Computed values

With SG4, we obtain for a sheet of AuTlBr₄ (space group C2/m, monoclinic) (number of layers: 1) an electron affinity of 5.35 eV.
With MGGAC, we obtain for Ca₃TeC₃ (space group P-6m2, hexagonal) a median energy of the optical transitions of 5.696 eV.
With r²SCAN, we obtain for Sc2CrReCSi2 (space group P1) a volume of 14.8 Å³/atom.
Calculations on the (100) InAl₄P₅ surface (space group I-4, tetragonal) (13.1 Å thick film) with PBEsol (remark: doubtful: the cell isn't fully relaxed) yield a surface energy of 1.55 J/m2.
As measured, Ge (Fd-3m) has a volume of 22.64 Å³/atom (298 K, diffraction). With LDA, we obtain for Ge (space group R-3m, rhombohedral) a volume of 18.5 Å³/atom.
Calculations on Sn substituting for Al in Sc9ZrAl2 (space group P4/mmm) (1 in 4) with r2SCAN+D3(BJ)-ATM+SOC yield a density of states within about 0.4 eV of the Fermi level of 1.262 states/eV per atom.
With BEEF-vdW, we obtain for a (010) film of Ta₂NbAsP₂ (~15 Å slab cut parallel to {10-10} of the hexagonal parent structure, with W occupying the outermost Ta sites) a work function of 4.75 eV.
Calculations on TiMnIrZn (space group F-43m, cubic) with PBEsol yield a volume of 13.4 Å³/atom.